Calculated properties

In the lab, AgCl (Fm-3m) shows a shear modulus of 8.1 GPa (rock salt, 300 K, Hill average of single-crystal constants, ultrasonic pulse), a Young's modulus of 20 GPa, a Poisson's ratio of 0.41 (cerargyrite), a C11 of 60.1 GPa (NaCl type, single crystal, 298 K) and a C12 of 36.2 GPa (NaCl type, single crystal, 298 K). We ran MS2 on rock-salt silver chloride (Fm$\bar{3}$m) and found that its shear modulus of a randomly oriented polycrystal is 7.14 GPa, its E (polycrystalline average) is 20.4 GPa, its aggregate Poisson's ratio is 0.431, its single-crystal elastic constant C11 is 67.3 GPa, its single-crystal elastic constant C12 is 40.1 GPa and its single-crystal elastic constant C13 is 40.1 GPa.

Measurements on MgAl2O4 (Fd-3m) find a shear modulus of 107 GPa (cubic, 293 K, polycrystal average from single-crystal data), a Young's modulus of 238 GPa (spinel, ceramic, 5% porosity), a Poisson's ratio of 0.27 (spinel, 293 K), a C11 of 281.3 GPa (293 K, resonant sphere technique) and a C12 of 153 GPa (spinel, single crystal, 298 K). We ran r2SCAN meta-GGA on normal spinel magnesium aluminate and found that its shear modulus of a randomly oriented polycrystal is 107 GPa, its E (polycrystalline average) is 272 GPa, its aggregate Poisson's ratio is 0.274, its single-crystal elastic constant C11 is 283 GPa, its single-crystal elastic constant C12 is 159 GPa and its single-crystal elastic constant C13 is 159 GPa.

When Ba (Im-3m) is measured, the shear modulus is 5 GPa, the Young's modulus is 13 GPa (bcc), the Poisson's ratio is 0.28 (A2, 298 K), the C11 is 12.6 GPa (single crystal) and the C12 is 8 GPa (single crystal). We ran revPBE on bcc barium and found that its shear modulus of a randomly oriented polycrystal is 5.23 GPa, its E (polycrystalline average) is 12.9 GPa, its aggregate Poisson's ratio is 0.234, its single-crystal elastic constant C11 is 10.8 GPa, its single-crystal elastic constant C12 is 6.7 GPa and its single-crystal elastic constant C13 is 6.7 GPa.

When InZr$_2$C MAX phase is calculated with rev-vdW-DF2, the shear modulus of a randomly oriented polycrystal is 85.4 GPa, the E (polycrystalline average) is 208 GPa, the aggregate Poisson's ratio is 0.220, the single-crystal elastic constant C11 is 257 GPa, the single-crystal elastic constant C12 is 65.5 GPa and the single-crystal elastic constant C13 is 62.3 GPa.

In the lab, SnSe (Pnma) shows a shear modulus of 16 GPa (α), a Young's modulus of 39 GPa (α) and a Poisson's ratio of 0.22 (α). We ran revPBE on α-tin selenide and found that its shear modulus of a randomly oriented polycrystal is 10.1 GPa, its E (polycrystalline average) is 24.5 GPa, its aggregate Poisson's ratio is 0.211, its single-crystal elastic constant C11 is 18.5 GPa, its single-crystal elastic constant C12 is 1.9 GPa and its single-crystal elastic constant C13 is 5.8 GPa.

When BeTe (F-43m) is measured, the C11 is 89 GPa (film, Raman frequencies of folded acoustic phonons). We ran DFT (PBE) on B3 beryllium telluride and found that its shear modulus of a randomly oriented polycrystal is 40.5 GPa, its E (polycrystalline average) is 97.9 GPa, its aggregate Poisson's ratio is 0.210, its single-crystal elastic constant C11 is 96.4 GPa, its single-crystal elastic constant C12 is 36.3 GPa and its single-crystal elastic constant C13 is 36.3 GPa.

As measured, ZnO (P63mc) has a shear modulus of 44.2 GPa (zincite, polycrystal, 298 K, 99% dense, ultrasonic interferometry), a Young's modulus of 125 GPa (ceramic, approximate, extrapolated to zero porosity, ultrasonic velocity), a Poisson's ratio of 0.36 (polycrystal, 298 K), a C11 of 207 GPa (hexagonal, single crystal, 293 K, ultrasonic), a C12 of 121.1 GPa (single crystal) and a C13 of 104 GPa (zincite, single crystal, 298 K). We ran optB86b-vdW on zincite (zinc oxide) and found that its shear modulus of a randomly oriented polycrystal is 39.7 GPa, its E (polycrystalline average) is 109 GPa, its aggregate Poisson's ratio is 0.369, its single-crystal elastic constant C11 is 194 GPa, its single-crystal elastic constant C12 is 117 GPa and its single-crystal elastic constant C13 is 102 GPa.

Measurements on ZnAl2O4 (Fd-3m) find a shear modulus of 95.1 GPa (gahnite, Voigt-Reuss-Hill average, Brillouin scattering), a Young's modulus of 242 GPa (spinel, ceramic, fully dense), a C11 of 295 GPa (spinel, single crystal, 298 K, Brillouin scattering) and a C12 of 163 GPa (spinel, single crystal, 298 K, Brillouin scattering). We ran r2SCANh on zinc aluminate spinel (Fd$\bar{3}$m) and found that its shear modulus of a randomly oriented polycrystal is 113 GPa, its E (polycrystalline average) is 288 GPa, its aggregate Poisson's ratio is 0.280, its single-crystal elastic constant C11 is 313 GPa, its single-crystal elastic constant C12 is 171 GPa and its single-crystal elastic constant C13 is 171 GPa.

When Mg3Al2Si3O12 (Ia-3d) is measured, the shear modulus is 90 GPa (garnet, 298 K), the Poisson's ratio is 0.274 (295 K, Voigt-Reuss-Hill average of measured elastic constants), the C11 is 296.2 GPa (garnet, Brillouin scattering) and the C12 is 111.1 GPa (pyrope, garnet, single crystal, 298 K). When Mg3Al2Si3O12 (Ia-3d) is calculated with revTPSS, the shear modulus of a randomly oriented polycrystal is 88.9 GPa, the E (polycrystalline average) is 226 GPa, the aggregate Poisson's ratio is 0.273, the single-crystal elastic constant C11 is 286 GPa, the single-crystal elastic constant C12 is 107 GPa and the single-crystal elastic constant C13 is 107 GPa.

In the lab, TiBe12 (I4/mmm) shows a shear modulus of 127 GPa (ceramic, ultrasonic velocity), a Young's modulus of 282 GPa (D2b) and a Poisson's ratio of 0.099 (D2b). When tetragonal titanium beryllide is calculated with r2SCAN+rVV10, the shear modulus of a randomly oriented polycrystal is 145 GPa, the E (polycrystalline average) is 317 GPa, the aggregate Poisson's ratio is 0.0923, the single-crystal elastic constant C11 is 372 GPa, the single-crystal elastic constant C12 is -6.0 GPa and the single-crystal elastic constant C13 is 31.3 GPa.

Experiment gives BiPdEr (F-43m) a Young's modulus of 110 GPa (half-Heusler, polycrystal, PEM). We ran B3LYP on half-Heusler BiPdEr and found that its shear modulus of a randomly oriented polycrystal is 36.9 GPa, its E (polycrystalline average) is 95.8 GPa, its aggregate Poisson's ratio is 0.298, its single-crystal elastic constant C11 is 121 GPa, its single-crystal elastic constant C12 is 58.5 GPa and its single-crystal elastic constant C13 is 58.5 GPa.

Experiment gives Al2Ca (Fd-3m) a Young's modulus of 85.5 GPa (nanoindentation) and a C11 of 97 GPa. When MgCu2-type Al$_2$Ca is calculated with PBE0, the shear modulus of a randomly oriented polycrystal is 41.3 GPa, the E (polycrystalline average) is 101 GPa, the aggregate Poisson's ratio is 0.218, the single-crystal elastic constant C11 is 121 GPa, the single-crystal elastic constant C12 is 28.5 GPa and the single-crystal elastic constant C13 is 28.5 GPa.

In experiments on Cr2GeC (P63/mmc), the shear modulus is 80 GPa (211 MAX phase), the Young's modulus is 245 GPa and the Poisson's ratio is 0.29 (ultrasound). When chromium germanium carbide MAX phase is calculated with DFT (PBEsol), the shear modulus of a randomly oriented polycrystal is 91.3 GPa, the E (polycrystalline average) is 239 GPa, the aggregate Poisson's ratio is 0.308, the single-crystal elastic constant C11 is 311 GPa, the single-crystal elastic constant C12 is 141 GPa and the single-crystal elastic constant C13 is 151 GPa.

We ran PBE+U on spinel MnFe2O4 (Fd-3m) and found that its shear modulus of a randomly oriented polycrystal is 58.1 GPa, its E (polycrystalline average) is 154 GPa, its aggregate Poisson's ratio is 0.329, its single-crystal elastic constant C11 is 202 GPa, its single-crystal elastic constant C12 is 125 GPa and its single-crystal elastic constant C13 is 125 GPa.

We ran HSE06+D3 on cubic strontium germanate and found that its shear modulus of a randomly oriented polycrystal is 146 GPa, its E (polycrystalline average) is 355 GPa, its aggregate Poisson's ratio is 0.215, its single-crystal elastic constant C11 is 362 GPa, its single-crystal elastic constant C12 is 130 GPa and its single-crystal elastic constant C13 is 130 GPa.

Experimentally, ErVO4 (I41/amd) has a C11 of 256.6 GPa (Brillouin scattering), a C12 of 53 GPa (Brillouin scattering) and a C13 of 79 GPa (Brillouin scattering). When zircon-type erbium orthovanadate is calculated with AM05, the shear modulus of a randomly oriented polycrystal is 54.3 GPa, the E (polycrystalline average) is 144 GPa, the aggregate Poisson's ratio is 0.328, the single-crystal elastic constant C11 is 252 GPa, the single-crystal elastic constant C12 is 51.0 GPa and the single-crystal elastic constant C13 is 87.7 GPa.

Experiment gives WSi2 (I4/mmm) a shear modulus of 204 GPa, a Young's modulus of 467.9 GPa, a Poisson's ratio of 0.14, a C11 of 442.8 GPa, a C12 of 121.7 GPa and a C13 of 81 GPa. We ran DFT-LDA on tetragonal WSi2 (I4/mmm) and found that its shear modulus of a randomly oriented polycrystal is 205 GPa, its E (polycrystalline average) is 478 GPa, its aggregate Poisson's ratio is 0.168, its single-crystal elastic constant C11 is 456 GPa, its single-crystal elastic constant C12 is 130 GPa and its single-crystal elastic constant C13 is 104 GPa.

Measurements on MgF2 (P42/mnm) find a shear modulus of 54.6 GPa (rutile, single crystal, 293 K, Hill average from single-crystal constants, ultrasonic pulse), a Young's modulus of 138.5 GPa (tetragonal), a Poisson's ratio of 0.271 (tetragonal), a C11 of 138 GPa (single crystal), a C12 of 89.5 GPa (sellaite, single crystal) and a C13 of 61.5 GPa (tetragonal, single crystal, 298 K). When rutile MgF2 (P42/mnm) is calculated with r2SCAN+D3, the shear modulus of a randomly oriented polycrystal is 55.5 GPa, the E (polycrystalline average) is 142 GPa, the aggregate Poisson's ratio is 0.280, the single-crystal elastic constant C11 is 146 GPa, the single-crystal elastic constant C12 is 99.4 GPa and the single-crystal elastic constant C13 is 66.9 GPa.

When CrPdO$_2$ (R$\bar{3}$m) is calculated with r2SCAN meta-GGA, the shear modulus of a randomly oriented polycrystal is 73.4 GPa, the E (polycrystalline average) is 195 GPa, the aggregate Poisson's ratio is 0.330, the single-crystal elastic constant C11 is 262 GPa, the single-crystal elastic constant C13 is 136 GPa and the single-crystal elastic constant C33 is 545 GPa.

Experiment gives ZrC (Fm-3m) a shear modulus of 166 GPa (polycrystal, 298 K), a Young's modulus of 388 GPa (cubic, NaCl-type), a Poisson's ratio of 0.2 (face-centred cubic), a C11 of 472 GPa (rock salt, single crystal) and a C12 of 98.7 GPa (cubic, single crystal, 298 K). When rock-salt ZrC (Fm-3m) is calculated with SCAN, the shear modulus of a randomly oriented polycrystal is 171 GPa, the E (polycrystalline average) is 412 GPa, the aggregate Poisson's ratio is 0.202, the single-crystal elastic constant C11 is 475 GPa, the single-crystal elastic constant C12 is 108 GPa and the single-crystal elastic constant C13 is 108 GPa.

As measured, Eu (bcc, Im-3m) has a shear modulus of 7.9 GPa (300 K), a Young's modulus of 18.2 GPa (298 K) and a Poisson's ratio of 0.167. We ran PBE+D3 on europium (Im$\bar{3}$m) and found that its shear modulus of a randomly oriented polycrystal is 9.52 GPa, its E (polycrystalline average) is 23.7 GPa, its aggregate Poisson's ratio is 0.246, its single-crystal elastic constant C11 is 19.5 GPa, its single-crystal elastic constant C12 is 13.7 GPa and its single-crystal elastic constant C13 is 13.7 GPa.

In the lab, KMnF3 (Pm-3m) shows a shear modulus of 30.96 GPa (cubic perovskite, 298 K, Hill average of single-crystal elastic constants, ultrasonic pulse), a Poisson's ratio of 0.294 (cubic perovskite, 298 K, Hill average of single-crystal elastic constants, ultrasonic pulse), a C11 of 114.6 GPa (cubic, single crystal, Brillouin scattering) and a C12 of 39.7 GPa (perovskite, 293 K, sound velocity). We ran AM05 on cubic perovskite KMnF3 (Pm-3m) and found that its shear modulus of a randomly oriented polycrystal is 27.7 GPa, its E (polycrystalline average) is 72.7 GPa, its aggregate Poisson's ratio is 0.311, its single-crystal elastic constant C11 is 110 GPa, its single-crystal elastic constant C12 is 41.1 GPa and its single-crystal elastic constant C13 is 41.1 GPa.

When cubic rubidium borohydride (F$\bar{4}$3m) is calculated with r2SCAN+D3, the shear modulus of a randomly oriented polycrystal is 9.35 GPa, the E (polycrystalline average) is 23.4 GPa, the aggregate Poisson's ratio is 0.251, the single-crystal elastic constant C11 is 39.6 GPa, the single-crystal elastic constant C12 is 3.7 GPa and the single-crystal elastic constant C13 is 3.7 GPa.

As measured, NaClO3 (P213) has a shear modulus of 13.56 GPa (cubic, 298 K, Hill average of single-crystal constants, resonance), a Poisson's ratio of 0.271 (cubic, 298 K, Hill average of single-crystal constants, ultrasonic pulse), a C11 of 49.2 GPa (cubic, single crystal, 298 K) and a C12 of 14.7 GPa (cubic). We ran r2SCAN+rVV10 on cubic sodium chlorate and found that its shear modulus of a randomly oriented polycrystal is 16.8 GPa, its E (polycrystalline average) is 43.5 GPa, its aggregate Poisson's ratio is 0.291, its single-crystal elastic constant C11 is 66.1 GPa, its single-crystal elastic constant C12 is 18.9 GPa and its single-crystal elastic constant C13 is 18.9 GPa.

Experiment gives RbBr (Fm-3m) a shear modulus of 6.35 GPa (rock salt, single crystal, 300 K, Hill average of measured single-crystal constants, ultrasonic pulse), a Young's modulus of 16.71 GPa (NaCl structure, polycrystal, 298 K, Voigt-Reuss-Hill average of single-crystal constants, from single-crystal elastic constants), a Poisson's ratio of 0.29 (polycrystal, 298 K), a C11 of 31.55 GPa (single crystal, 300 K) and a C12 of 5 GPa (295 K). We ran revPBE+D3 on rock-salt rubidium bromide (Fm$\bar{3}$m) and found that its shear modulus of a randomly oriented polycrystal is 6.07 GPa, its E (polycrystalline average) is 15.6 GPa, its aggregate Poisson's ratio is 0.283, its single-crystal elastic constant C11 is 31.1 GPa, its single-crystal elastic constant C12 is 2.4 GPa and its single-crystal elastic constant C13 is 2.4 GPa.

When skutterudite cobalt triarsenide (Im$\bar{3}$) is calculated with AM05, the shear modulus of a randomly oriented polycrystal is 92.2 GPa, the E (polycrystalline average) is 223 GPa, the aggregate Poisson's ratio is 0.212, the single-crystal elastic constant C11 is 272 GPa, the single-crystal elastic constant C12 is 58.2 GPa and the single-crystal elastic constant C13 is 58.2 GPa.

In the lab, CdF2 (Fm-3m) shows a shear modulus of 33.01 GPa (fluorite, 295 K, Hill average of single-crystal constants, ultrasonic pulse), a Poisson's ratio of 0.36 (fluorite, 295 K, Hill average of single-crystal constants, ultrasonic pulse), a C11 of 184 GPa (cubic) and a C12 of 66.7 GPa. We ran optB86b-vdW on fluorite CdF2 (Fm-3m) and found that its shear modulus of a randomly oriented polycrystal is 30.1 GPa, its E (polycrystalline average) is 82.5 GPa, its aggregate Poisson's ratio is 0.369, its single-crystal elastic constant C11 is 177 GPa, its single-crystal elastic constant C12 is 68.8 GPa and its single-crystal elastic constant C13 is 68.8 GPa.

In experiments on LiNbO3 (R3c), the shear modulus is 68 GPa, the Young's modulus is 170 GPa, the Poisson's ratio is 0.258 (trigonal, single crystal, 293 K, Hill average of single-crystal constants, adiabatic, resonance), the C11 is 203 GPa (single crystal, constant field), the C12 is 55 GPa (single crystal, 298 K) and the C13 is 75 GPa (trigonal, single crystal, 293 K, ultrasonic). When ferroelectric lithium niobate is calculated with vdW-DF3-opt2, the shear modulus of a randomly oriented polycrystal is 67.6 GPa, the E (polycrystalline average) is 170 GPa, the aggregate Poisson's ratio is 0.257, the single-crystal elastic constant C11 is 204 GPa, the single-crystal elastic constant C12 is 63.2 GPa and the single-crystal elastic constant C13 is 70.6 GPa.

Experimentally, CdTe (F-43m) has a shear modulus of 14.2 GPa, a Young's modulus of 35.9 GPa (ceramic, 298 K, hot pressed), a Poisson's ratio of 0.41 (zincblende), a C11 of 53.5 GPa (cubic) and a C12 of 38.4 GPa (zincblende). We ran r2SCAN meta-GGA on zinc-blende cadmium telluride (F$\bar{4}$3m) and found that its shear modulus of a randomly oriented polycrystal is 14.1 GPa, its E (polycrystalline average) is 37.8 GPa, its aggregate Poisson's ratio is 0.344, its single-crystal elastic constant C11 is 51.5 GPa, its single-crystal elastic constant C12 is 34.7 GPa and its single-crystal elastic constant C13 is 34.7 GPa.

Measurements on AlTa4C3 (P63/mmc) find a shear modulus of 132 GPa, a Young's modulus of 324 GPa and a Poisson's ratio of 0.23 (β). We ran AM05 on AlTa$_4$C$_3$ (P6$_3$/mmc) and found that its shear modulus of a randomly oriented polycrystal is 160 GPa, its E (polycrystalline average) is 397 GPa, its aggregate Poisson's ratio is 0.239, its single-crystal elastic constant C11 is 483 GPa, its single-crystal elastic constant C12 is 141 GPa and its single-crystal elastic constant C13 is 150 GPa.

In experiments on Au (Fm-3m), the shear modulus is 27 GPa (fcc), the Young's modulus is 82.7 GPa (wrought), the Poisson's ratio is 0.42 (hard drawn), the C11 is 192.3 GPa (fcc, 300 K) and the C12 is 163 GPa (fcc, 298 K). When gold (Fm$\bar{3}$m) is calculated with AM05, the shear modulus of a randomly oriented polycrystal is 25.2 GPa, the E (polycrystalline average) is 72.0 GPa, the aggregate Poisson's ratio is 0.430, the single-crystal elastic constant C11 is 191 GPa, the single-crystal elastic constant C12 is 162 GPa and the single-crystal elastic constant C13 is 162 GPa.

When NaNO2 (Imm2) is calculated with r2SCAN meta-GGA, the shear modulus of a randomly oriented polycrystal is 13.0 GPa, the E (polycrystalline average) is 34.1 GPa, the aggregate Poisson's ratio is 0.313, the single-crystal elastic constant C11 is 37.2 GPa, the single-crystal elastic constant C12 is 24.7 GPa and the single-crystal elastic constant C13 is 11.6 GPa.